* Y₃Cu₄Zn₂ [#12], (010) surface plane, thickness t = 8.5 Å: HSE06 WF 3.42 eV
* InGaAlP₃ [#9], (010) surface plane, thickness t = 17.8 Å: r2SCAN+D3(BJ) surface formation energy 1.08 J/m²
* Hf₂Ni₃Cu₄ [#12], (001) surface plane, thickness t = 12.0 Å: r²SCAN average DOS within approximately ±0.2 eV of the Fermi level 0.492 states/eV per atom
* K₂NaBi [#194], neutral missing Na atom (VNa), supercell size: 32 atoms: r2SCAN+rVV10 net spin magnetic moment per cell 1 μB, maximum local spin moment 0.200 μB
* In4GaAsSb4 [I-4m2]: SevenNet-l3i5 (machine-learned potential) K_0 37 GPa
* Si₇C [#6], P-for-Si substitution (PSi) (site 5 of 7), P doping level: 7.14%: HSE06 average DOS within approximately ±0.4 eV of the Fermi level 0.165 states/eV per atom
* BaCaSi [#62], (100) surface plane, thickness t = 16.9 Å: HSE06 computed band gap 0.21 eV
* Pt₂CuIn₄ [#166], (101̄1) surface plane, thickness t = 3.7 Å: HSE06 computed band gap 0.00 eV
* InAl₃As₃Sb [#156]: PBEsol average electron effective mass 0.07 m_e
* Zn3CdSe4 [Amm2]: Stillinger-Weber (force field) mixing energy relative to ZnSe and CdSe in the P42/mnm structure 12.38 meV/atom
* RbCo2Se2 [I4/mmm]: r²SCAN (remark: doubtful: it relaxed to a cell whose proportions differ from the given one's by over 8%) C13 24.60 GPa, C33 62.22 GPa, C44 23.68 GPa, maximum local spin moment 2.230 μB, Poisson's ratio (Hill) 0.247, polycrystalline longitudinal sound velocity 3.656 km s⁻¹ [experiment: ordered moment 0.59 μB (single crystal, for Co, SQUID-VSM magnetisation)]
* YPt₄GaAl₂ [#166], Pb-for-Ga substitution (PbGa), site fraction 1/4: SevenNet-0 (machine-learned potential) ΔE_sub 2.32 eV